Simulation summary

Formula	Symmetry	Method	Result	measured
Cs2MoBr6	I4/mmm	r2SCAN+rVV10	largest atomic moment 1.47 μB; magnetisation 0.00 T; lead of parallel spins over the best other order -7 meV per magnetic atom	-
URhSi	Pnma	r2SCAN	largest atomic moment 2.23 μB; magnetisation 0.00 T; size of the spin polarisation at Fermi level 0.0 %; lead of parallel spins over the best other order -31 meV per magnetic atom	ordered moment 0.5 μB (for U), saturation moment per atom 0.1903 μB (single crystal, 2 K, SQUID magnetometry)
V2ReO6	P42/mnm	r2SCAN	largest atomic moment 1.28 μB; magnetisation 0.63 T; size of the spin polarisation at Fermi level 100 %; lead of parallel spins over the best other order 17 meV per magnetic atom	-
Cs₂CuMnF₆	I4/mmm	r2SCAN+U	largest atomic moment 4.16 μB; magnetisation 0.43 T	-